Calculated properties

formula  symmetry  case  functional  remark  result  expt.
cadmium phosphide (CdP2)  Pna21, #33  -  evGW0@r2SCAN  -  computed band gap 2.20 eV  CdP2 (P43212): band gap = 2.02 eV (single crystal, 293 K)
wurtzite ZnTe  P63mc  at 2 GPa  HSE06 hybrid DFT  -  computed band gap 2.45 eV  ZnTe (P63mc): band gap = 2.3 eV (nanostructure, micro-photoluminescence of single nanowires at room temperature)
MgTe  R-3m  -2% uniaxial strain along [11-20]  HSE06+D3(BJ)  -  computed smallest direct gap 3.026 eV  unstrained MgTe (F-43m): band gap = 3.5 eV (quoted in the Experimental column of Table 1)
ordered Sr0.5Ba0.5S0.5Se0.5  R3m, #160  -  GLLB-SC  -  computed band gap 4.33 eV  -
AsSBr  P21/m, #11  -  PBEsol+D3(BJ)  -  energy of formation -0.49 eV/atom  -
Li2ThGeSe3S  Pm, #6  -  DFT (PBEsol)  doubtful: the cell and its end members may not have kept one structure  energy of mixing from Li2ThGeSe4 and Li2ThGeS4 in the P2/m structure -7.231 meV/atom  -
copper silver chloride (Cu3AgCl4)  I-42m, #121  (001)-plane biaxial strain: +1.6%, cell clamped out of plane  GFN1-xTB (tight binding)  -  energy relative to the unstrained cell 3.975 meV/atom; mean in-plane stress, positive in tension 1.733 GPa  -
cesium copper selenide (CsCuSe)  Cmcm, #63  +2.4% uniaxial strain parallel to [100]  r2SCAN meta-GGA  -  lattice constant a 5.670 Å; lattice constant b 15.38 Å; lattice constant c 5.118 Å; density 4.098 g/cm³; mean distance to the nearest neighbour 2.726 Å; shortest distance from Se to its first shell of neighbours 2.268 Å  -
L10 TaIr  -  uniaxial ε_[100] = +1.5%, ε⊥ = 0  HSE06 hybrid DFT  -  density of states within about 0.2 eV of the Fermi level 0.619 states/eV per atom; mean Fermi velocity 7.286 10⁵ m/s; energy relative to the unstrained cell 4.366 meV/atom; uniaxial stress, positive in tension 6.584 GPa  -
Pb2SnSe2Te  P3m1  -  DFT (PBEsol)  -  lowest optical phonon at the zone centre (negative if imaginary) 46.41 cm⁻¹  -
lithium aluminum telluride (LiAlTe2)  I4/mcm, #140  -  DFT (PBEsol)  -  energy of formation -0.59 eV/atom  -
ordered CaSn0.5Ge0.5Se2  P2/m, #10  -  HSE06 hybrid DFT  -  computed smallest direct gap 1.496 eV  -
Ti-Mo compound Ti3Mo2  R-3m, #166  +2% biaxial strain parallel to (0001)  HSE06 hybrid DFT  -  volume 16.5 Å³/atom  -
Hf3Ru2Ir  P4/mmm  -  SCAN+rVV10  doubtful: it includes the strain energy of another functional's geometry  energy of formation -0.98 eV/atom  -
rock salt SrS  -  uniaxial ε_[111] = +1.6%, ε⊥ = 0  DFT (PBEsol)  -  computed smallest direct gap 2.776 eV  unstrained SrS (NaCl type, Fm-3m): smallest direct gap = 4.83 eV (single crystal, 2 K, direct gap at X point)
Cu2In2S3Te  C2  +2.4% shear strain between [100] and [010]  PET-MAD-S 1.6+D3(BJ) (machine-learned potential)  -  energy relative to the unstrained cell 1.475 meV/atom; shear stress 0.836 GPa  -